DFT results

1. Ti8SiC3 in R-3m, #166, +1.2% biaxial strain in the (10-10) plane: DFT (PBEsol) calculated band gap Eg 0.00 eV
2. C12H12N2Te2 in P-1, #2, at 2 GPa: HSE06+D3(BJ) (remark: doubtful: the cell isn't fully relaxed) average volume per atom 9.9 Å³/atom; vs experiment: C12H12N2Te2 (P-1) at ambient pressure: volume 11.63 Å³/atom (93 K, diffraction)
3. LiCu2F4 in Fd-3m, #227: DFT-LDA mean density of states in a window of roughly ±0.4 eV centred on EF 0.878 states/eV per atom, electron spin polarization in an energy window around EF -73.69 %, largest atomic spin magnetic moment 0.409 Bohr magnetons
4. Ca2BiI in R-3m: TASK hole eff. mass (directional harmonic avg.) 0.545 m0
5. La2Zr2O7 in Fd-3m: HSE12 average volume per atom 14.2 Å³/atom; vs experiment: volume 14.26 Å³/atom (diffraction)
6. Ba2Pd3P3 in Immm, #71: HSE06 hybrid DFT average volume per atom 20.6 Å³/atom
7. BaSrZrTaO6 in P4/nmm, #129: HSE06 hybrid DFT average volume per atom 13.9 Å³/atom
8. Au8Zn2Ga in C2/m: DFT (PBEsol) average volume per atom 16.3 Å³/atom
9. Pt5Co2Sn in I4/mmm, #139, on the lattice of Ni5Co2Sn: DFT (PBEsol) transverse acoustic velocity vT in polycrystalline form 3.115 km s⁻¹, θD from the mean sound velocity 463.5 K
10. RuSn2 in I4/mcm, #140: DFT (PBEsol) mean density of states in a window of roughly ±0.4 eV centred on EF 0.681 states/eV per atom, Hill-averaged shear modulus GH 69.35 GPa, Young's modulus (Voigt–Reuss–Hill average) 178.0 GPa, elastic tensor component C11 235.3 GPa, elastic tensor component C12 89.34 GPa, elastic tensor component C13 89.52 GPa
11. Ba2Ni4Zn3Ga in P-4m2, #115, on the lattice of Ba2Au4Zn3Ga: DFT (PBEsol) calculated band gap Eg 0.00 eV
12. Ba2SnGeO6 in P4/mmm, #123, +2.4% biaxial strain in the (001) plane: DFT (PBEsol) mean density of states in a window of roughly ±0.2 eV centred on EF 0.180 states/eV per atom, E(ε) − E(0) 13.26 meV per atom, average in-plane stress (tensile positive) 6.670 GPa
13. CaAuP in I-4m2, #119: r2SCAN meta-GGA softest optical mode frequency at q = 0 (negative if unstable) 51.06 1/cm
14. Ca6TaSO7 in F-43m, #216: DFT (PBEsol) Hill-averaged Poisson ratio 0.233, longitudinal sound speed in the polycrystalline material 6.520 km s⁻¹, transverse acoustic velocity vT in polycrystalline form 3.847 km s⁻¹, θD from the mean sound velocity 511.1 K
15. CdSbAs in P3m1: DFT-LDA (remark: doubtful) average electron speed at the Fermi level 8.930 10⁵ m/s
16. PdCuAsO in P4/nmm, #129, +0.75% biaxial strain in the (001) plane: r2SCAN meta-GGA unit-cell edge length a 3.947 Å, lattice parameter c 8.528 Å, calculated density 6.522 g/cm3, mean distance to the closest neighbouring atom 2.231 Å, shortest O–X distance (X in the first shell) 1.992 Å, longest O bond length in the first coordination shell 1.992 Å